| Crystal | Symmetry | System | observed | Method | Calculated electronic band gap [eV] |
|---|---|---|---|---|---|
| MgGeS2 | P6_3mc | fixed MgSnS2 cell | - | r2SCAN0 | 2.9 |
| Y2PdSn | Amm2 | on the lattice of Y2PdGe | - | HSE06 | 0.0 |
| rhombohedral Sb2Te3 | R-3m | +1.2% shear strain between [11-20] and [0001] | unstrained Sb2Te3 (R-3m): band gap = 0.28 eV | BEEF-vdW | 0.2 |
| BiSb3S6 | Pm | - | - | PBE0-1/3 | 2.0 |